Computed values

DFT-PBEsol predicts that Au10SbAs (space group R32) has a density ρ of 16.98 g/cc, a mean nearest-neighbour (NN) spacing of 2.876 angstrom, an a of 5.097 angstrom, a unit-cell edge length c of 28.25 angstrom, an average distance from Sb to its 12 nearest neighbors of 2.950 angstrom and an average distance from As to its 12 nearest neighbors of 2.903 angstrom.
DFT (LDA) predicts that orthorhombic MoWSi4 (space group Pmmn) (remark: doubtful: it includes the strain energy of another functional's geometry) has a formation enthalpy of -0.50 eV/atom.
DFT-PBEsol gives orthorhombic HfO2 (space group Pca21) a volume per atom of 10.9 Å^3/atom. In experiments on HfO2 (P21/c), the volume is 11.53 Å³/atom (diffraction).
DFT-PBE predicts that tetragonal HoYN2 (space group P4/mmm) (remark: doubtful: it includes the strain energy of another functional's geometry) has a ΔE_mix vs. Fm-3m HoN and Fm-3m YN of 9.849 meV atom⁻¹.
DFT-PBEsol gives the (100) surface of ThSb2 (space group P4/nmm) (4.4 Å film) an E_surf of 0.97 J/m2.
DFT (LDA) predicts that a sheet of PtHfSe4 has a calculated band gap of 0.58 eV.
DFT-PBE predicts that a neutral O interstitial in TeO2 (space group P43212) (24-atom cell, Te-rich) has a formation enthalpy of 2.87 eV.
PBE+D3(BJ) gives a sheet of CdI2-type HfSe2 (4-layer slab) a mean nearest-neighbour (NN) spacing of 2.667 angstrom, a thickness d from the bottommost to the topmost atom of 21.42 angstrom and a mean spacing of neighbouring layers of 6.083 angstrom.
MACE-MPA-0 (machine-learned potential) predicts that hexagonal ZrHfN2 (space group P-6m2) has a G_Hill of 150.2 GPa, a VRH Young's modulus of 375.1 GPa, an elastic stiffness coefficient c11 of 462.8 GPa, an elastic stiffness coefficient c12 of 138.9 GPa, an elastic stiffness coefficient c13 of 131.9 GPa and an elastic stiffness coefficient c33 of 507.3 GPa.
DFT-PBEsol gives a neutral Na vacancy defect (v_Na) (site 2 of 2) in monoclinic NbTaNa2O6 (space group C2) (30-site supercell) a total spin magnetic moment of the cell of 0.988 μ_B and a max. atomic spin moment m_s of 0.073 μ_B.
DFT-PBE predicts that a rhombohedral SnHgCO(11-20) slab (space group R3m) (slab thickness = 10.9 Å) has a mean nearest-neighbour (NN) spacing of 2.056 angstrom, a film thickness measured between the outermost atomic centers of 10.20 angstrom and a closest atom–atom distance of 1.950 angstrom.
DFT-PBE gives neutral interstitial N (N_i) in tetragonal AlZr2 (space group I4/mcm) (24-site supercell) a DOS near E_F (about ±0.4 eV) of 0.963 states/eV per atom.
DFT-PBEsol gives neutral interstitial O (O_i) in trigonal Zn3SeTe2 (space group P3m1) (36-atom simulation cell, with respect to the elemental phases) a formation enthalpy of -0.36 eV.
PBE+D3(BJ) predicts that rhombohedral Sb2Se3 has an a of 4.020 angstrom, a unit-cell edge length c of 28.02 angstrom, a density ρ of 6.105 g/cc, a mean nearest-neighbour (NN) spacing of 2.833 angstrom and a mean spacing of neighbouring layers of 9.339 angstrom. In the lab, Sb2Se3 (R-3m) shows a = 4.02 Å (film, 15 nm, RHEED). In the lab, Sb2Se3 (orthorhombic, Pnma) shows a density of 5.81 g/cm³.
DFT-PBEsol gives rhombohedral TiSrO3 (space group R3m) a direction-averaged optical dielectric constant of 6.245 and a n_∞ (orientational average) of 2.499. In experiments on TiSrO3 (Pm-3m), the refractive index is 2.409 (single crystal, at 589 nm, Verneuil boule). In experiments on TiSrO3 (cubic perovskite, Pm-3m), the electronic permittivity is 5.1 (single crystal, ellipsometry).
DFT (r2SCAN) gives an orthorhombic SiO2(110) slab (space group C2221) (slab thickness = 12.9 Å) an E_vac − E_VBM of 7.11 eV. As measured, SiO2 (amorphous) has an ionisation energy of 9.4 eV.
DFT-PBE gives a face-centered cubic Pt(111) slab (slab thickness = 6.8 Å) a workfunction of 5.73 eV. Experiment gives it a work function of 5.7 eV (single crystal, (111) face, photoemission).
PBE+D3 gives an orthorhombic SnSiGe2(010) slab (space group Fmm2) (slab thickness 14.8 Å, H-passivated) a conduction band minimum below the vacuum level of 4.08 eV.
DFT-PBEsol gives B substituting for C (site 2 of 2) in Si2CGe (space group P3m1) (12.5% B) (remark: doubtful) a DOS near E_F (about ±0.4 eV) of 0.143 states/eV per atom.
DFT (r2SCAN) predicts that a neutral Mo-on-Nb antisite in NbWMo (space group P3m1) (27-atom cell, from the pure elements) has a formation enthalpy of 0.09 eV.
DFT-PBEsol gives Pd on the Ru site (Pd_Ru) (next to 6 Pt and 6 Ru) in rhombohedral PtRu2 (space group R32) (1 out of 16) a DOS near E_F (about ±0.4 eV) of 1.179 states/eV per atom.
MACE-MPA-0 (machine-learned potential) predicts that Ti substituting for Hf in Hf2CO (space group R-3m) (1 in 14) has a substitution energy of 0.09 eV.
PET-MAD-S 1.6 (machine-learned potential) gives a rock-salt CaSe(110) slab (space group Fm-3m) (slab thickness = 6.2 Å) an E_surf of 0.97 J/m2.
DFT (r2SCAN) predicts that rhombohedral AlGa2In2P5 (space group R3m) has a conduction-band effective mass of 0.13 m0.
DFT-PBE gives the (100) surface of Ca2Au2Pb (space group P4/mbm) (11.7 Å film) (remark: doubtful) a DOS near E_F (about ±0.2 eV) of 0.484 states/eV per atom.
PBE+D3(BJ) gives a neutral Te vacancy defect (v_Te) in trigonal HfTe2 (space group P-3m1) (27-site supercell) a DOS near E_F (about ±0.4 eV) of 0.371 states/eV per atom.
MACE-MPA-0+D3(BJ) (machine-learned potential) predicts that a neutral Cl vacancy (site 4 of 4) in HfTiCl8 (space group P2) (30-atom cell, from the pure elements) has a formation enthalpy of 2.71 eV.
PBEsol+D3(BJ) gives a cubic MgO(110) slab (space group Fm-3m) (slab thickness = 6.0 Å) a conduction band minimum below the vacuum level of 2.49 eV. Measurements on MgO (Fm-3m) find an electron affinity of 0.85 eV.
DFT-PBEsol predicts that a neutral W antisite on the Si site (W_Si) in tetragonal WSi2 (space group I4/mmm) (-0.5% biaxial (001) strain, 27-atom supercell, W-rich conditions) has a formation enthalpy of 3.48 eV.
DFT-PBEsol predicts that rhombohedral Pb2STe (space group R-3m) has an a of 4.364 angstrom and a unit-cell edge length c of 21.33 angstrom.
PBE+D3(BJ) predicts that the (10-11) facet of akimotoite (MgSiO3) (space group R-3) (slab thickness = 7.8 Å) has a conduction band minimum below the vacuum level of 2.15 eV.
PET-OMat-S (machine-learned potential) gives a neutral Zn vacancy defect (v_Zn) in trigonal ZnSiN2 (space group P3m1) (36-atom simulation cell, with respect to the elemental phases) a formation enthalpy of 3.35 eV.